Na4Al4As3P [P1], on the lattice of Na4In4As3P by DFT (LDA) (remark: doubtful: the gap is so narrow that the bands may be crossed or inverted) => calculated smallest direct gap 0.603 eV
Ba7As3N2 [I4/mmm, #139] by DFT (r2SCAN) => volume 32.6 Å³/atom
Ta2NbW2Mo4 [C2/m] by PET-OMAD-S (machine-learned potential) => bulk modulus 237 GPa
Tl3SeO4F [I4/mcm, #140] by CHGNet 0.3.0 (machine-learned potential) => volume 20.2 Å³/atom
C10H10Fe [P21/c, #14], at 2 gigapascals by r2SCAN+D3(BJ) (remark: without LO-TO splitting) => highest zone-center phonon frequency 3278 cm-1; vs observed: C10H10Fe (P21/c) at ambient pressure: highest zone-centre phonon = 3101 cm⁻¹ (single crystal, 295 K, ATR-FTIR)
Rh4Co5Ni [P-6m2, #187] by DFT-PBEsol => volume 11.9 Å³/atom
CsKOsO4 [I-4, #82] by BLYP => bulk modulus 15 GPa
rock-salt scandium mononitride, biaxial ε∥ = +1.5%, (110) plane by OFR2 => energy relative to the unstrained cell 7.151 meV/atom, mean in-plane stress, positive in tension 7.073 GPa
CsLiZrF6 [P312, #149] by GW (G0W0 from r2SCAN) => calculated band gap 10.75 eV
titanium(IV) sulfide [P63/mmc, #194] by vdW-DF2 => volume 21.4 Å³/atom; vs observed: TiS2 (C2/m): volume = 39.12 Å³/atom (diffraction)
gadolinium trifluoride [P63/mmc, #194] by hybrid DFT (HSE06) => largest spin moment on one atom 6.845 μB
Ba2Sr2Zn [I4/mmm, #139], uniaxially strained by +0.75% along [100] by AM05 => volume 40.6 Å³/atom